According to vdW-DF-cx, tetragonal intermetallic Fe9Ga2Al (I4/mmm) has a net magnetic moment μ of 1.56 μ_B/atom. At the GGA-PBE level, rhombohedral lithium copper gallium arsenide (Li2CuGaAs2) (R3m) (under 10 GPa pressure) shows a calculated VBM–CBM gap of 0.00 eV. In the lab, unstrained BaTiO3 (orthorhombic perovskite, Amm2) shows a static permittivity of 800 (213 to 268 K, approximate, below 100 MHz). According to GGA-PBE, BaTiO3 (Amm2) (-4.5% biaxial strain in the (010) plane) has a static dielectric constant of 37.1. According to SCAN, orthorhombic TiGeO4 (Cmmm) has a mean atomic volume of 9.9 Å3/atom. According to SCAN, monoclinic titanium hafnium tantalum oxide (TiHf2TaO8) (P2) (remark: doubtful: the average over energy may be far from the value at the Fermi level itself, and can even change the other way) has a DOS within ~0.4 eV of E_F of 0.262 states/eV per atom and a spin polarisation of the electronic states near the Fermi level of 82.64 %. At the GGA-PBEsol level, hexagonal zirconium chromium nitride (ZrCrN2) (P-6m2) shows a ⟨v_F⟩ of 1.713 10⁵ m/s. At the r²SCAN level, tetragonal cobalt zirconium silicide (Co2ZrSi2) (I4/mmm) (biaxial ε_∥ = -3%, (001) plane) shows a N(E_F) of 0.390 states/eV per atom. At the rev-vdW-DF2 level, rhombohedral tin mercury sulfide (SnHgS2) (R3m) (in the unit cell of PbHgS2) (remark: doubtful) shows an electron effective mass m* of 0.25 m₀. According to r²SCAN, AgInPBr (I212121) has a mean atomic volume of 28.7 Å3/atom. At the PBE+D3(BJ) level, rhombohedral magnesium indium aluminum oxide (MgInAlO4) (R3m) shows an electron effective mass m* of 0.30 m₀. At the LDA level, tetragonal calcium iron oxide (Ca3Fe2O6) (I4/mmm) (in the unit cell of Sr3Fe2O6) shows a calculated VBM–CBM gap of 0.00 eV. At the GLLB-SC level, In2Ge2O7 (Fd-3m) (+3.6% biaxial strain in the (001) plane) shows an electron effective mass m* of 0.22 m₀. At the PBEsol0 level, Y2ScBiO6 (R3) shows a calculated VBM–CBM gap of 4.87 eV. According to PBE+D3(BJ), NaAgB2Te4 (I422) (remark: doubtful: it includes the strain energy of another functional's geometry) has a formation energy from the elements of 0.08 eV atom⁻¹. At the rSCAN level, monoclinic GeSi2O6 (C2) (remark: doubtful: it includes the strain energy of another functional's geometry) shows a formation energy from the elements of -2.53 eV atom⁻¹. Measurements on MnPS3 (C2/m) find an ordered moment of 4.43 μB (for Mn, by neutron diffraction). According to GGA-PBE, monoclinic MnPS3 (C2/m) has a maximum atom-resolved spin moment of 4.085 μ_B. According to r2SCAN+rVV10, AuN2 (Fmmm) (on the lattice of AuO2) has a calculated VBM–CBM gap of 0.00 eV. According to r²SCAN, TiSiC2 (R3m) (on the lattice of ZrSiC2) (remark: without LO-TO splitting) has a highest phonon wavenumber at q = 0 (without LO–TO splitting) of 639 cm^-1. As measured, BaY2CuO5 (orthorhombic, Pnma) has a density of 6.197 g/cm³. At the GGA-PBEsol level, orthorhombic barium yttrium copper oxide (BaY2CuO5) (Immm) shows a volumetric mass density of 6.291 g/cm3, an average distance from each atom to its closest neighbor of 2.212 Å, a length of lattice vector a of 3.659 Å, a lattice parameter b of 5.734 Å, a c-axis length of 11.54 Å and an average nearest-neighbor distance at the 2-coordinate Cu site of 1.830 Å. At the GGA-PBEsol level, cubic intermetallic Co2MoAl (Fm-3m) shows a DOS within ~0.2 eV of E_F of 1.029 states/eV per atom, a ⟨v_F⟩ of 2.207 10⁵ m/s, a spin polarisation of the electronic states near the Fermi level of 1.81 %, a maximum atom-resolved spin moment of 1.055 μ_B, a direction-averaged Drude plasma frequency of 4.231 eV and a ρ_0λ averaged over transport directions of 8.493 10⁻¹⁶ Ω m². At the GGA-PBEsol level, a two-dimensional crystal of tin selenide (SnSe) shows a formation energy from the elements of -0.35 eV atom⁻¹. At the PET-MAD-S 1.6 (machine-learned potential) level, monoclinic hafnium niobium nitride (HfNbN2) (Cm) shows a formation energy from the elements of -1.58 eV atom⁻¹. At the PET-OMat-S+D3(BJ) (machine-learned potential) level, a two-dimensional crystal of WSSe (strained -1% along both in-plane axes) shows a strain energy per atom of 3.016 meV atom⁻¹ and an avg. in-plane σ_2D (tension > 0) of -1.629 N/m. At the r²SCAN level, trigonal indium gallium arsenide (In2GaAs3) (P3m1) shows a Hill shear modulus of 31.54 GPa, a VRH Young's modulus of 80.48 GPa, an elastic tensor component C11 of 107.3 GPa, an elastic tensor component C12 of 38.97 GPa, an elastic tensor component C13 of 33.03 GPa and an elastic tensor component C33 of 114.3 GPa.